HSE predicts that Zn2Al3CrO8 [R-3m, No. 166] has a V/N of 9.6 A^3/atom.
r²SCAN predicts that PdPt7 [Fm-3m, No. 225] (element: H) has a calculated E_g after H filling of 0.00 eV.
r²SCAN predicts that the (001) surface of Ta2W3 [P4/nmm] has an electron work function of 4.06 eV.
r²SCAN+rVV10 gives LiGaSe2 [I-42d, No. 122] a bulk modulus K of 42 GPa.
r²SCAN predicts that the (001) surface of ZrMnIr [Imma, No. 74] has a H2O adsorption energy (r2SCAN) of -1.17 eV, a NH3 adsorption energy (r2SCAN) of -1.24 eV and an adsorption energy of H2O relative to that of NH3 at the r²SCAN level of 0.066 eV.
r²SCAN+U predicts that the (100) surface of spinel Mg2GeO4 has an E_surf of 1.66 J m⁻².
r²SCAN predicts that RuTa11N12 [R32] (remark: the magnetic order is undecided) has a magnetization M of 0.00 μ_B/atom.
HSE gives Mg2Ga2Se5 [P-3m1, No. 164] a calculated direct gap E_g^dir of 1.34 eV and a calculated band gap with SOC of 1.20 eV.
r²SCAN predicts that CuCdGaS3 [C222_1, No. 20] has a r2SCAN electronic dielectric constant of 6.92.
the study of doping limits (r²SCAN+rVV10, against HSE06's band edges) gives AgIn2PSe2 [I-4m2, No. 119] an n-type doping limit below the conduction band minimum of -0.115 eV and a Fermi-level limit for hole doping, measured upward from the top of the valence band of 0.44 eV.
r²SCAN+rVV10 predicts that HfHS [R-3m] has a crystal density of 7.77 g/cc, an E_compound − E_competing phases of 53 meV/atom, a cohesive energy E_c of 5.25 eV per atom and a N(E_F) of 0.15 per eV per atom.
a search for hops corrected in HSE06 (with a learned potential, which alone relaxed some or all structures) gives K3ScV2O8 [P-3m1, No. 164] a lowest barrier to long-range interstitial Cu migration with the HSE06 hybrid functional of 0.577 eV.
a search for hops corrected in HSE06 (with a learned potential, which alone relaxed some or all structures) gives Ba2CrTaO6 [P6_3/mmc, No. 194] (remark: here with no correction for the supercell's size) an O vacancy migration barrier along the lowest-energy path (HSE06) of 1.38 eV.
GW (G₀W₀@r²SCAN) predicts that scheelite-type BaMoO4 [I4_1/a, No. 88] (start: r²SCAN) has a calculated band gap E_g of 6.61 eV. In experiments on it, the optical gap is 4.43 eV (at an unstated temperature, by optical absorption, on a single crystal).
r²SCAN predicts that CaCuF5 [C2/c] has a degree of elongation of the equilibrium particle shape of 1.13, a particle flatness (Wulff model) of 1.31, a Wulff area ratio A_{hkl}/A_total for the dominant form of 54 %, a Wulff-averaged surface energy of 0.533 J m⁻², a formation energy at a particle size of 5 nm of -2.697 eV per atom and a sphericity of the equilibrium crystal shape of 0.87.
r²SCAN+rVV10 predicts that Sr2PH [P21/c] has a calculated band gap E_g of 1.89 eV.